First-principles data

When NbVF6 (space group I4/mmm) (+1.5% biaxial strain in the (001) plane) is calculated with v2-sregTM, the computed bandgap energy is 0.3 eV.

When tetragonal Pd₄S (tetrapalladium sulfide) (space group P4̄2₁c, no. 114) is calculated with HSE03, the computed bandgap energy is 0.0 eV.

We ran DFT-HSE06 on monoclinic Ni₂BiPTe₂ (space group Pm, no. 6) and found that its computed bandgap energy is 0.0 eV.

We ran DFT-PBEsol on KTe (space group Pbam) (-2.4% biaxial strain in the (001) plane) and found that its computed bandgap energy is 0.8 eV.

When rhombohedral AgNa₂BiBr₆ (space group R3, no. 146) is calculated with DD-PBE0, the computed bandgap energy is 3.9 eV.

We ran DFT-HSE06 on In4Sb3As (space group P3m1) and found that its computed bandgap energy is 0.0 eV.

When Sr2Sn4Sb3As (space group Cm) is calculated with N12-SX, the computed bandgap energy is 0.2 eV.

When Sc4Y3N7 (space group Immm) is calculated with DFT-HSE06, the computed bandgap energy is 1.0 eV.

When orthorhombic Ca₂SiGeO₆ (space group Pmc2₁, no. 26) is calculated with GW (G0W0 from r2SCAN), the computed bandgap energy is 6.5 eV.

We ran DFT-HSE06 on cubic Ba₄Po₃S (space group Pm3̄m, no. 221) and found that its computed bandgap energy is 2.2 eV.

We ran WC on orthorhombic TaPd₂ (space group Cmcm, no. 63) (+1.6% biaxial strain parallel to (001)) and found that its computed bandgap energy is 0.0 eV.

When AlB5P5As (space group Pm) (-1% uniaxial strain along [010]) is calculated with rMS-RPBEl, the computed bandgap energy is 0.0 eV.

When orthorhombic CoS₂ (cobalt disulphide) (space group Pnnm, no. 58) is calculated with DFT-HSE06, the computed bandgap energy is 0.0 eV. Experiment gives CoS2 (Pa-3) a band gap of 0 eV (a metal, no gap).

When cubic ZrTaRu₂ (space group Fm3̄m, no. 225) is calculated with DFT-HSE06, the computed bandgap energy is 0.0 eV.

When monoclinic Pd₁₀CdIn (space group C2/m, no. 12) is calculated with HSEsol, the computed bandgap energy is 0.0 eV.

When orthorhombic Fe₂Pd (space group Cmmm, no. 65) is calculated with DFT-HSE06, the computed bandgap energy is 0.0 eV.